First-principles data

formula	case	method	lattice constant a [Å]	lattice constant c [Å]	density [g/cm³]	mean distance to the nearest neighbour [Å]	shortest distance from Cu to its first shell of neighbours [Å]	longest distance from Cu to its first shell of neighbours [Å]	observed
tetragonal BaCu2S2	(001) in-plane biaxial strain of +1%	PBEsol	3.878	12.30	5.897	2.542	2.369	2.369	unstrained BaCu2S2 (I4/mmm): a = 3.91 Å